Computed values

Slack's formula on r2SCAN's elastic constants run on ZnCa₃S₄ [P4̄3m] finished: lattice thermal conductivity at 300 K by Slack's formula = 0.4 W/(m K)
Boltzmann equation in the hybrid HSE06, with Ag's mass set to 63.5 run on MgAg₂O₄ [I4₁/amd], temperature: 300, mass of: Ag, mass: 63.5 finished: share of the lattice thermal conductivity that is tunnelling between modes at 300 K by the Boltzmann equation in HSE06, with one element's mass changed = 2.81 %, share of the heat-carrying phonons' scattering that is by four-phonon collisions at 300 K by the Boltzmann equation in HSE06, with one element's mass changed = 7.9 %, free path beyond which half of the heat is carried at 300 K by the Boltzmann equation in HSE06, with one element's mass changed = 55.5 nm, lattice thermal conductivity along a at 300 K by the Boltzmann equation in HSE06, with one element's mass changed = 34.88 W/(m K), lattice thermal conductivity along b at 300 K by the Boltzmann equation in HSE06, with one element's mass changed = 34.88 W/(m K), lattice thermal conductivity along c at 300 K by the Boltzmann equation in HSE06, with one element's mass changed = 5.08 W/(m K)
r2SCAN+rVV10 run on (2 2 1)-oriented Sn₃NaSe₄ surface [Cmmm] finished: surface energy = 0.39 J/m2
r2SCAN+rVV10 run on IrLa₄Se₃ [R3̄m] finished: width of the hyperbolic range of photon energy = 0.00 eV, chroma C* = 12, lightness L* = 55, redness a* = -6, yellowness b* = -10, least plasma energy over polarisations = 2.99 eV
hybrid DFT (HSE06) run on TaAlSrO₅ [C2/c] finished: calculated least direct gap = 5.66 eV
DFT (r2SCAN) run on AlZnPS [R3m], spin polarization neglected finished: density = 3.21 g/cm³, cohesive energy = 3.71 eV/atom
r2SCAN+rVV10 run on ZrGe₂O₆ [P4₂/mnm], temperature: 300, grain: 20 finished: lattice thermal conductivity in its best direction at 300 K by the Boltzmann equation in r2SCAN = 11.37 W/(m K), mean lattice thermal conductivity with one isotope of each element at 300 K by the Boltzmann equation in r2SCAN = 10.07 W/(m K), share of the heat-carrying phonons' scattering that is by four-phonon collisions at 300 K by the Boltzmann equation in r2SCAN = 3.8 %, free path beyond which half of the heat is carried at 300 K by the Boltzmann equation in r2SCAN = 14.2 nm, lattice thermal conductivity along a at 300 K by the Boltzmann equation in r2SCAN = 9.15 W/(m K), lattice thermal conductivity along b at 300 K by the Boltzmann equation in r2SCAN = 9.15 W/(m K)
hybrid DFT (HSE06) run on AlSbO₃ [R3m] finished: calculated least direct gap = 4.36 eV, calculated band gap with spin-orbit coupling = 4.32 eV, density = 5.74 g/cm³, energy above competing phases = 156 meV/atom
DFT (r2SCAN) run on TiAl₄O₈ [C2/m] finished: lattice thermal conductivity in its best direction at 300 K by the Boltzmann equation in r2SCAN = 30.54 W/(m K)
DFT (r2SCAN) run on Sc4Ni7Si6 [Im-3m] finished: phonon-limited resistivity at 300 K along the best direction in r2SCAN, with any correction for spin-orbit coupling = 108.56 μΩ cm
DFT (r2SCAN) run on (1 1 0)-oriented Sc₄CO surface [Imma] finished: work function = 2.92 eV
DFT (r2SCAN) run on Cu2Te2Se [P-1] finished: plasma energy in r2SCAN = 2.01 eV, resistivity at 300 K of a square wire 8 nm wide in r2SCAN = 148.5 μΩ cm, phonon-limited resistivity at 77 K by Ziman's formula in r2SCAN = 30.30 μΩ cm, Drude lifetime of the electrons at 300 K in r2SCAN = 8.8 fs, rise of the phonon-limited resistivity with temperature at 300 K in r2SCAN = 0.341 % per K, ratio of the highest to the lowest resistivity by direction in r2SCAN = 5.74
r2SCAN+rVV10 run on (0 0 1)-oriented ThBa₂S₆ surface [P4₂/nmc] finished: surface energy = 0.36 J/m2
DFT (r2SCAN) run on GaPdV₆ [Pm3̄] finished: calculated band gap = 0.00 eV
HSE06+D3 run on Bi₂TeS₂ [R3̄m] finished: calculated least direct gap = 1.77 eV, calculated band gap with spin-orbit coupling = 0.54 eV, density = 7.40 g/cm³, energy above competing phases = 93 meV/atom
r2SCAN+rVV10 run on KSb3O4Cl2 [Amm2] finished: lattice thermal conductivity along a at 300 K by the Boltzmann equation in r2SCAN = 3.38 W/(m K), lattice thermal conductivity along b at 300 K by the Boltzmann equation in r2SCAN = 3.23 W/(m K), lattice thermal conductivity along c at 300 K by the Boltzmann equation in r2SCAN = 1.01 W/(m K), free path beyond which half of the heat is carried at 300 K by the Boltzmann equation in r2SCAN = 14.9 nm, mean lattice thermal conductivity with one isotope of each element at 300 K by the Boltzmann equation in r2SCAN = 2.55 W/(m K), share of the heat-carrying phonons' scattering that is by four-phonon collisions at 300 K by the Boltzmann equation in r2SCAN = 7.8 %
the Boltzmann equation for a metal (on r2SCAN's electron-phonon coupling, with PBEsol's spin-orbit correction) run on Ru₄TaSc₃ [I4/mmm] finished: mean free path of electrons at 300 K in r2SCAN, with any correction for spin-orbit coupling = 24.0 nm, phonon-limited resistivity at 300 K in r2SCAN, with any correction for spin-orbit coupling = 5.29 μΩ cm, resistivity at 300 K of a square wire 8 nm wide in r2SCAN, with any correction for spin-orbit coupling = 18.2 μΩ cm, Drude lifetime of the electrons at 300 K in r2SCAN, with any correction for spin-orbit coupling = 28.8 fs, ratio of the highest to the lowest resistivity by direction = 1.10, phonon-limited resistivity at 300 K along the best direction = 5.12 μΩ cm
DFT (r2SCAN) run on Au4Pb3 [Cmcm], (114) surface finished: work function = 4.31 eV
DFT (r2SCAN) run on KGdO2 [R-3m] finished: net magnetic moment = 0.00 μB/atom
Boltzmann equation in r2SCAN+D4 run on Ge₃Te₄ [R3̄m] finished: share of the lattice thermal conductivity that is tunnelling between modes at 300 K by the Boltzmann equation in r2SCAN = 9.27 %, mean width of the phonons, as a share of their frequency, in r2SCAN with dispersion forces at 300 K = 2.8 %
r2SCAN+D4 run on zirconium silicon telluride [P4/nmm] finished: net magnetic moment = 0.00 μB/atom
DFT (r2SCAN) run on CoV₇ [Im3̄m] finished: density = 6.74 g/cm³, energy above competing phases = 23 meV/atom, cohesive energy = 4.74 eV/atom, states at Fermi level = 1.05 per eV per atom
evGW0 run on CsCuO2 [Cmcm] finished: calculated band gap = 3.84 eV
r2SCAN+U run on Cu₂MgP₂O₈ [P2₁/c] finished: volume = 12.0 Å³/atom
DFT (r2SCAN) run on SnAuLi₂ [F4̄3m] finished: volume = 17.0 Å³/atom; vs lab value: volume 16.68 Å³/atom (diffraction)
Boltzmann equation in PET-OMat, on a structure that the potential relaxed and DFT didn't run on spinel cobalt chromite, temperature: 300 finished: mean width of the phonons, as a share of their frequency, at 300 K by the Boltzmann equation in a learned potential = 0.53 %, share of the lattice thermal conductivity that is tunnelling between modes at 300 K by the Boltzmann equation in a learned potential = 1.52 %, share of the heat-carrying phonons' scattering that is by four-phonon collisions at 300 K by the Boltzmann equation in a learned potential = 3.5 %, free path beyond which half of the heat is carried at 300 K by the Boltzmann equation in a learned potential = 158.1 nm
r2SCAN+rVV10 run on PdY₂Sb₂ [P6₃mc] finished: width of the hyperbolic range of photon energy = 0.00 eV, chroma C* = 4, lightness L* = 73.1, redness a* = 1, yellowness b* = 4, share of sunlight that a flat surface absorbs = 53 %
r2SCAN+rVV10 run on BaCdAsF [P4/nmm] finished: density = 6.21 g/cm³, energy above competing phases = -31 meV/atom, cohesive energy = 3.99 eV/atom
DFT (r2SCAN) run on tetragonal pentavanadium trisilicide finished: density = 5.48 g/cm³, energy above competing phases = -74 meV/atom, cohesive energy = 5.28 eV/atom, states at Fermi level = 0.58 per eV per atom; vs lab value: density 5.321 g/cm³ (X-ray)
DFT (r2SCAN) run on osmium disilicide [Cmce] finished: volume = 14.1 Å³/atom
DFT (r2SCAN) run on Gd2ZrO5 [Cmcm] finished: formation energy = -3.70 eV/atom
HSE06 with spin-orbit coupling where it matters, averaged at 300 K, over all directions run on ordered In₀.₇₅Ga₀.₂₅N [Cm] finished: mean hole mass in HSE06 = 1.25 mₑ